Computed values

hafnium(IV) silicate [#65], at 5 GPa by GW (G0W0 from PBE) → calculated minimum direct energy gap 3.816 eV
TiSnS<sub>4</sub> [#7], -1.2% biaxial strain in the (001) plane by HSE (remark: doubtful: the k-points may have missed a band edge, or a crossing of bands) → calculated minimum direct energy gap 0.920 eV
CaMgNH [I41md] by GW (G0W0 from PBE) → calculated minimum direct energy gap 2.683 eV
zirconium(IV) silicate [#113] by HSEsol → calculated minimum direct energy gap 4.307 eV
MgCdZnO<sub>3</sub> [#44], +1.5% uniaxial strain along [100] by PBE0@PBE → calculated minimum direct energy gap 2.962 eV
YAl3N4 [Pm-3m] by HSE → calculated minimum direct energy gap 2.802 eV
BaSrTi2O6 [Fm-3m], +1.2% biaxial strain in the (110) plane by DFT-LDA → calculated minimum direct energy gap 1.722 eV; vs experiment: BaSrTi2O6 (alloy, Pm-3m): smallest direct gap 3.96 eV (film, optical transmittance)
TiGeSiO<sub>6</sub> [#3], -2.4% uniaxial strain along [001] by PBE0 → calculated minimum direct energy gap 6.830 eV